BiCa3PO8 in No. 160 / SevenNet-0 (machine-learned potential) / volume per atom 14 A^3/atom
hafnium orthosilicate (HfSiO4) in No. 216 / GGA-PBE / E_f -3.1 eV per atom [experiment: HfSiO4 (I41/amd): formation enthalpy -2050 kJ/mol (powder, 298 K, drop solution calorimetry)]
CoMoSi in No. 216, with the lattice vectors of HfCoSi / GGA-PBEsol (remark: doubtful) / spin polarisation near the Fermi level 57.48 %
rhombohedral BFO in No. 161, pressure: 6 GPa / PBEsol+U / calculated electronic band gap 2.1 eV
WTiO5 in No. 107 / PET-MAD-S 1.6 (machine-learned potential) / volume per atom 17 A^3/atom
PbFCl-type CaFCl / AM05 / calculated electronic band gap 5.8 eV
Sn2GeSiO8 in No. 6, under biaxial strain of +1.5% in the (001) plane, other dimensions fixed / PBE+D3(BJ) / hole effective mass (harmonic mean over directions) 1.694 m0 / total energy per atom referenced to zero strain 6.417 meV/atom / mean in-plane normal stress in the tension-positive convention 6.207 GPa
Al7Pt in No. 65 / GGA-PBEsol / calculated electronic band gap 0.0 eV
Mn3Cr3Li4O12 in No. 22 / PBE+U / net magnetization 0.9 Bohr magnetons per atom
TaFeSe4 in No. 65 / vdW-DF (remark: not the ground state) / density of electronic states g(E) within roughly 0.2 eV on either side of the Fermi level 0.775 states/eV per atom / spin polarisation near the Fermi level -26.20 % / maximum local spin moment 1.567 μ_B
BaSrTa2O6 in P4/mmm / GGA-PBEsol (remark: without LO-TO splitting) / maximum zone-center phonon frequency (no LO-TO splitting) 667 cm^-1
Hf2ZrBa3O9 in No. 123 / GGA-PBEsol / calculated minimum direct band gap 3.489 eV
GaScN2 in P4/mmm / PET-MAD-S 1.6 (machine-learned potential) / E_f -1.1 eV per atom
scandium aluminate (ScAlO3) in No. 161 / GGA-PBE / cell parameter a 5.111 Å / length of lattice vector c 13.32 Å / mass density 3.963 g/cm3 / average nearest-neighbor distance 1.928 Å / shortest center-to-vertex distance in the Sc coordination polyhedron 2.076 Å / longest Sc–X distance (X = first-shell neighbor) 2.209 Å [experiment: ScAlO3 (perovskite, Pnma): density 4.28 g/cm³]
ordered Sc0.5In0.5N in No. 166, pressure: 2 GPa / GW (G0W0 from PBE) / calculated electronic band gap 2.8 eV
Pt2GeSi in Pmc21, -3% uniaxial strain along [010] / GGA-PBE / volume per atom 16 A^3/atom
MoWSe2Te2 in No. 6, [100] axis strained uniaxially by +2% / LDA / density of electronic states g(E) within roughly 0.4 eV on either side of the Fermi level 0.337 states/eV per atom
ordered Ga0.5Al0.5P in No. 160, (0001) in-plane biaxial strain of +4.5% / PW91 / volume per atom 23 A^3/atom
GaMnSe2Br in No. 10 / GGA-PBEsol (remark: not the ground state) / net magnetization 0.9 Bohr magnetons per atom
ordered CdS0.5Se0.5 in No. 115, (001) in-plane biaxial strain of -2.4% / GGA-PBE / effective mass of electrons 0.08 m0
GaAl3N4 in P-4m2, -3.6% biaxial strain in the (110) plane, other dimensions held / HSE06@PBE / calculated electronic band gap 4.5 eV [experiment: GaAl3N4 (alloy, P63mc): band gap 5.2 eV (film, doped, 295 K, photoluminescence)]
ZrTaW2Si8 in C222, -3% uniaxial strain along [100], other dimensions held / r²SCAN (remark: doubtful: it includes the strain energy of another functional's geometry) / total energy per atom referenced to zero strain 17.10 meV/atom
CaZnAsI in Pmm2 / TASK (remark: doubtful) / hole effective mass (harmonic mean over directions) 1.808 m0
AlPd in No. 166 / AM05 / E_f -0.7 eV per atom [experiment: AlPd (phase not stated): formation enthalpy -180 kJ/mol, or -0.95 eV/atom]